Simulation summary

MgHg4S4Se [R3m] | PET-OMAD-S (machine-learned potential) | Hill-averaged shear modulus GH 12.97 GPa | Hill Young's modulus EH 36.09 GPa | second-order elastic constant C11 75.49 GPa | second-order elastic constant C12 51.51 GPa | second-order elastic constant C13 40.97 GPa | second-order elastic constant C33 81.86 GPa
Li₃Ag [Cmmm] | r²SCAN+D3(BJ) | near-Fermi-level density of states (DOS, window half-width ≈ 0.2 eV) 0.365 states/eV per atom | mean Fermi speed 7.858 10⁵ m/s
TiTe₂ [R3̄m] | DFT (LDA) | lowest optical-branch frequency at the BZ center (negative for an imaginary mode) 98.34 cm⁻¹
CdSiBi₂ [I4̄2d], +1% uniaxial strain along [100] | PET-OMat-S (machine-learned potential) | atomic volume 35.2 Å^3/atom
LiCu₂Si [Fm3̄m], at 15 GPa | DFT (r2SCAN) | near-Fermi-level density of states (DOS, window half-width ≈ 0.2 eV) 0.197 states/eV per atom | mean Fermi speed 11.51 10⁵ m/s
BaCaTe2 [R3m] | DFT (LDA) | calculated energy gap 1.47 eV
Na2SnCl5F [Cm] | SevenNet-0 (machine-learned potential) (remark: doubtful: the cell and its end members may not have kept one structure) | Na₂SnF₆–Na₂SnCl₆ mixing energy (P3̄1m endmembers as reference) 13.53 meV per atom
half-Heusler TaPtGa | DFT-PBEsol (remark: without LO-TO splitting) | maximum zone-center phonon frequency (no LO-TO splitting) 202 cm⁻¹
Hg₄SSe₂Te [I4̄2m] | WC | atomic volume 30.1 Å^3/atom
Na₂TlBiI₆ [R3] | vdW-DF-C09 (remark: doubtful: it includes the strain energy of another functional's geometry) | formation energy per atom -1.17 eV per atom
Sc₂AgAl [Cmcm], on the lattice of Sc2AgZn | DFT-PBEsol | calculated energy gap 0.00 eV
HfRuNiSi₂ [I4̄m2] | HSE12 | lowest optical-branch frequency at the BZ center (negative for an imaginary mode) 118.5 cm⁻¹
HfNi₃ [Pm3̄m] | hybrid DFT (HSE06) | B0 193 GPa
Na₂MnSnS₄ [I4̄], +2% biaxial strain in the (001) plane | DFT (LDA) | calculated energy gap 1.24 eV [experimental value: unstrained NaSn0.5Mn0.5S2 (alloy, trigonal, R-3m): band gap 0.7 eV]
Ca₂AuZn₃ [R3̄m] | DFT-PBEsol (remark: without LO-TO splitting) | maximum zone-center phonon frequency (no LO-TO splitting) 206 cm⁻¹
Sr₂RuAlO₆ [Fm3̄m], +0.5% biaxial strain in the (001) plane | DFT (r2SCAN) (remark: not the ground state) | maximum spin magnetic moment on a single atom 1.708 μ_B | E(ε) − E(0) 0.613 meV per atom | average in-plane stress (tensile positive) 1.697 GPa
ZnIn4P4Se [R3m] | r²SCAN+SOC (remark: doubtful: it includes the strain energy of another functional's geometry) | formation energy per atom -0.46 eV per atom
CdTa₂O₆ [C2/m] | vdW-DF2 (remark: doubtful) | effective mass of electrons 0.74 m_0
Lu₂Tl₂SSe₃ [P3m1] | DFT (LDA) | effective mass of electrons 0.35 m_0
As2S3 [C2/m] | r²SCAN+D3(BJ) | atomic volume 21.6 Å^3/atom [experimental value: As2S3 (P21/c): volume 23.14 Å³/atom (diffraction)]
Nb4Co3Ir [I4/mmm], -3% uniaxial strain along [110] | DFT-PBEsol | atomic volume 14.1 Å^3/atom
AlHfIr₂ [Fm3̄m] | SOGGA11 | atomic volume 15.9 Å^3/atom
ScFeGa₅ [P4/mmm] | WC | formation energy per atom -0.44 eV per atom
RbLi2ScAs2 [P-3m1] | hybrid DFT (HSE06) | formation energy per atom -0.95 eV per atom